Calculated properties

r2SCAN predicts that tetragonal RbCuO (space group I4/mmm) (started as I-4m2) has a crystallographic density D_x of 4.175 g/cm^3, a mean nearest-neighbor separation of 2.168 Å, a unit-cell edge length a of 9.495 Å, a c-axis length of 5.823 Å and a shortest interatomic distance involving Cu of 1.827 Å. When it is measured, a = 9.541, c = 5.812 Å (diffraction).

PET-OMAD-S (machine-learned potential) gives tetragonal ordered MgS₀.₅Se₀.₅ (space group P4̄m2) an enthalpy of formation of -1.31 eV per atom.

HSE06 predicts that Mg3PAs (space group Cmme) (-2.4% uniaxial strain along [001]) has a calculated lowest direct band-gap energy E_dir of 1.349 eV.

GW (G₀W₀@PBE) gives Li3As (space group P6/mmm) a calculated E_gap of 1.95 eV.

PBE predicts that tetragonal EuPd₂Ge₂ (space group P4/nmm) (+0.75% biaxial strain in the (110) plane) has a largest local spin magnetic moment μ_spin of 6.490 μ_B, a strain energy of 0.659 meV atom⁻¹ and a direction-averaged in-plane stress σ_ip (positive for tension) of 0.786 GPa.

PBE predicts that rock salt LaSe (space group Fm3̄m) has an atomic volume of 28.5 Å^3/atom. In experiments on LaSe (Fm-3m), the volume is 27.65 Å³/atom (diffraction).

PBE gives monoclinic IrNi₃Si₄ (space group Pm) (-1% biaxial strain in the (100) plane) a mean density of states in a window of roughly ±0.2 eV centred on E_F of 0.278 states/eV per atom and a direction-averaged in-plane stress σ_ip (positive for tension) of -2.390 GPa.

PBEsol predicts that hexagonal LiZnC₁₂ (space group P6/mmm) has an enthalpy of formation of 0.06 eV per atom.

r2SCAN predicts that orthorhombic ZnSnPAs (space group Pmm2) has an enthalpy of formation of -0.26 eV per atom.

r2SCAN gives trigonal TaNbWC₃ (space group P3m1) (-2.25% uniaxial strain along [0001]) an atomic volume of 10.8 Å^3/atom.

PBE+D3(BJ) gives hexagonal TiMoS₄ (space group P6̄m2) (-0.75% uniaxial strain along [1-100]) a strain energy of 0.555 meV atom⁻¹ and a uniaxial stress (+ tensile, − compressive) of -1.203 GPa.

PBE gives monoclinic AgAsPCl (space group Pm) (at 1.5 GPa) a unit-cell edge length a of 4.033 Å, a cell parameter along the b axis of 3.663 Å, a c-axis length of 11.33 Å, a crystallographic density D_x of 5.021 g/cm^3, a mean nearest-neighbor separation of 2.478 Å and an avg. 1NN shell distance (As site) of 2.852 Å.

PBEsol gives tetragonal GdYSi₄ (space group I4̄m2) (+2.25% shear strain between [001] and [100]) a mean density of states in a window of roughly ±0.2 eV centred on E_F of 0.472 states/eV per atom, a spin polarization P close to the Fermi level of -13.40 %, a largest local spin magnetic moment μ_spin of 6.723 μ_B, a strain energy of 0.820 meV atom⁻¹ and a shearing stress of 0.635 GPa.

rSCAN predicts that cubic Fe (space group Im3̄m) (no spin) has a calculated E_gap of 0.00 eV. Measurements on Fe (Im-3m) find a band gap of 0 eV (a metal, no gap).

PBE predicts that monoclinic GeSi₂N₄ (space group Pm) (+3% biaxial strain in the (001) plane) has a calculated E_gap of 3.28 eV.

PBE gives marcasite-type OsP₂ (space group Pnnm) (remark: without LO-TO splitting) a highest phonon wavenumber at q = 0 (without LO–TO splitting) of 524 cm^-1.

PBEsol gives rhombohedral Y₂ScInN₄ (space group R3m) (+2.4% biaxial strain in the (11-20) plane, other dimensions held) an electron effective mass of 0.36 m0.

PBEsol gives orthorhombic ZnNi₂O₄ (space group Imma) a crystallographic density D_x of 6.024 g/cm^3, a mean nearest-neighbor separation of 1.918 Å, a unit-cell edge length a of 5.717 Å, a cell parameter along the b axis of 5.763 Å, a c-axis length of 8.258 Å and a ⟨d_NN⟩ (Ni site, 6-fold coordination) of 1.938 Å.

PET-OMAD-S+D3(BJ) (machine-learned potential) predicts that monoclinic ordered WSe₁.₂₅Te₀.₇₅ (space group Cm) (+1.6% biaxial strain in the (100) plane) has an atomic volume of 20.9 Å^3/atom.

PBE gives orthorhombic GaAlNP (space group Pmm2) an enthalpy of formation of -0.48 eV per atom.

PBEsol predicts that monoclinic CaV₂O₆ (space group C2/m) (at 1.5 GPa) has a calculated E_gap of 2.70 eV.

r2SCAN predicts that MgPb2TeO6 (space group Fm-3m) (+1.5% biaxial strain in the (001) plane, other dimensions held) has a mean nearest-neighbor separation of 2.127 Å, a minimum distance from Te to its nearest neighbors of 1.924 Å and a longest Te bond length in the first coordination shell of 1.934 Å.

PET-OMat-S (machine-learned potential) gives orthorhombic Pd₃AuCu₄ (space group Pmm2) an enthalpy of formation of -0.11 eV per atom.

PBEsol predicts that trigonal In₂AlP₃ (space group P3m1) has a unit-cell edge length a of 4.058 Å, a c-axis length of 9.950 Å, a crystallographic density D_x of 4.090 g/cm^3 and a mean nearest-neighbor separation of 2.449 Å.